Calculated properties

We ran r²SCAN on rocksalt MgSe (uniaxial [111] strain of -2%) and found that its a-axis length is 5.444 Å, its crystal density is 4.254 g/cm3, its mean nearest-neighbour distance is 2.722 Å, its shortest Mg–X distance (X in the first shell) is 2.722 Å, its distance from Mg to its farthest first-shell neighbor is 2.722 Å and its average strain perpendicular to the loading direction is 0.439 %. Experiment gives unstrained MgSe (NaCl type, Fm-3m) a = 5.451 Å. Experiment gives unstrained MgSe (rock salt, Fm-3m) a density of 4.2 g/cm³. We ran HSE on CdZn₃Se₄ (space group Pmm2) and found that its a-axis length is 4.097 Å, its lattice parameter b is 8.227 Å, its cell parameter along the c axis is 5.816 Å, its crystal density is 5.289 g/cm3, its mean nearest-neighbour distance is 2.492 Å and its mean nearest-neighbour (NN) distance of selenium for a coordination number of 4 is 2.518 Å. When Mg₂HgZn₂Te₅ (space group R3m) is calculated with HSE, the a-axis length is 4.492 Å, the cell parameter along the c axis is 55.19 Å, the crystal density is 5.258 g/cm3, the mean nearest-neighbour distance is 2.730 Å, the shortest Te–X distance (X in the first shell) is 2.664 Å and the distance from Te to its farthest first-shell neighbor is 2.820 Å. When Ag₂O₃ (space group Fdd2) (uniaxial [001] strain of +3%) is calculated with HSE, the a-axis length is 10.37 Å, the lattice parameter b is 12.63 Å, the cell parameter along the c axis is 3.933 Å, the crystal density is 6.802 g/cm3, the mean nearest-neighbour distance is 1.959 Å and the shortest Ag–X distance (X in the first shell) is 1.937 Å. When Ag2O3 (Fdd2) is measured, a = 10.49, b = 12.869, c = 3.664 Å (diffraction, on the paper's own axes). When unstrained Ag2O3 (Fdd2) is measured, the density is 7.084 g/cm³. We ran r²SCAN on CaMg₃Se₄ (space group Cm) and found that its a-axis length is 15.77 Å, its lattice parameter b is 4.326 Å, its cell parameter along the c axis is 7.569 Å, its crystal density is 3.136 g/cm3, its mean nearest-neighbour distance is 2.599 Å and its angle β between the conventional lattice vectors a and c is 118.4 °. We ran r²SCAN on TaMo₅ (space group P2/m) and found that its a-axis length is 4.482 Å, its lattice parameter b is 4.489 Å, its cell parameter along the c axis is 5.263 Å, its crystal density is 11.45 g/cm3, its mean nearest-neighbour distance is 2.735 Å and its angle β between the conventional lattice vectors a and c is 115.2 °. When CeSnO₄ (space group P4/mmm) is calculated with HSE, the a-axis length is 3.704 Å, the cell parameter along the c axis is 5.259 Å, the crystal density is 7.430 g/cm3, the mean nearest-neighbour distance is 2.244 Å, the shortest Ce–X distance (X in the first shell) is 2.314 Å and the distance from Ce to its farthest first-shell neighbor is 2.314 Å. We ran HSE on CaCd₂ZnSe₄ (space group R3m) (P = 2 GPa) and found that its a-axis length is 4.257 Å, its cell parameter along the c axis is 42.59 Å, its crystal density is 4.816 g/cm3, its mean nearest-neighbour distance is 2.577 Å, its shortest Se–X distance (X in the first shell) is 2.432 Å and its distance from Se to its farthest first-shell neighbor is 2.838 Å.